We ran PET-OMat-S (machine-learned potential) on hcp Co (P63/mmc) (+1.6% biaxial strain in the (0001) plane) and found that its atomic volume is 11 Å^3/atom. Experimentally, unstrained Co (P63/mmc) has a volume of 11.08 Å³/atom (diffraction).
When BiBr6Cs2Li (Fm-3m) (-1% strain applied along the [111] axis) is calculated with PBEsol, the atomic volume is 34 Å^3/atom.
We ran PET-OMat-S (machine-learned potential) on Sm2S3 (Pnma) and found that its atomic volume is 23 Å^3/atom.
We ran vdW-DF-cx on ZrVSi2 (Immm) and found that its atomic volume is 16 Å^3/atom.
When ordered Ga1.5Al0.5O3 (R3) (-1.2% strain applied along the [1-100] axis) is calculated with PBEsol, the atomic volume is 9 Å^3/atom.
When CGeSi2 (Cm) (external pressure of 8 GPa) is calculated with PBEsol, the atomic volume is 14 Å^3/atom.
When NbTa2MoS8 (P-6m2) is calculated with LDA, the atomic volume is 18 Å^3/atom.
We ran PET-MAD-S 1.6 (machine-learned potential) on Ga4Al4N7Sb (Pm) and found that its atomic volume is 13 Å^3/atom.
We ran MACE-MPA-0 (machine-learned potential) on O8Pb3Si (Cmmm) and found that its atomic volume is 13 Å^3/atom.
When yuanjiangite (AuSn) (-1% strain applied along the [1-100] axis) is calculated with PBEsol, the atomic volume is 23 Å^3/atom. Measurements on unstrained AuSn (P63/mmc) find a volume of 22.35 Å³/atom (diffraction).
We ran revPBE on AgIr (P-6m2) and found that its atomic volume is 16 Å^3/atom.
We ran PBE on CoMnSe2Zr2 (R3m) ((0001)-plane biaxial strain: -3%) and found that its atomic volume is 16 Å^3/atom.
When half-Heusler PdSbY is calculated with SevenNet-l3i5+D3(BJ) (machine-learned potential), the atomic volume is 23 Å^3/atom.
We ran r2SCAN on CuGaSSe (Pmm2) and found that its atomic volume is 20 Å^3/atom.
When NbS4Sc (P2/m) ((100)-plane biaxial strain: +2.25%) is calculated with PBE+D3(BJ), the atomic volume is 21 Å^3/atom.
When B3P2As (Cmc21) is calculated with PBEsol, the atomic volume is 12 Å^3/atom.
We ran WC on Al2CoNi2Ti (P3m1) ((0001)-plane biaxial strain: +1%) and found that its atomic volume is 12 Å^3/atom.
When CHf6N5 (P-3m1) is calculated with PET-MAD-S 1.6 (machine-learned potential), the atomic volume is 12 Å^3/atom.
When strontium zirconate (P4mm) is calculated with SevenNet-l3i5+D3(BJ) (machine-learned potential), the atomic volume is 15 Å^3/atom. Measurements on SrZrO3 (Pnma) find a volume of 13.79 Å³/atom (diffraction).
We ran PBE+D3 on ordered Mg0.5Zn0.5O (P3m1) ((0001)-plane biaxial strain: +1.5%) and found that its atomic volume is 12 Å^3/atom.
We ran r2SCAN on copper(I) selenide (Cmcm) and found that its atomic volume is 18 Å^3/atom. As measured, Cu2Se (F-43m) has a volume of 16.60 Å³/atom (diffraction).
When ordered Al0.5Ga0.5VSe4 (C2) ((001)-plane biaxial strain: -0.75%) is calculated with CHGNet 0.3.0 (machine-learned potential), the atomic volume is 28 Å^3/atom.
We ran GFN1-xTB (tight binding) on Al5As3GaP3 (P3m1) (external pressure of 4 GPa) and found that its atomic volume is 21 Å^3/atom.
When GeVW (I4mm) is calculated with SevenNet-l3i5 (machine-learned potential), the atomic volume is 15 Å^3/atom.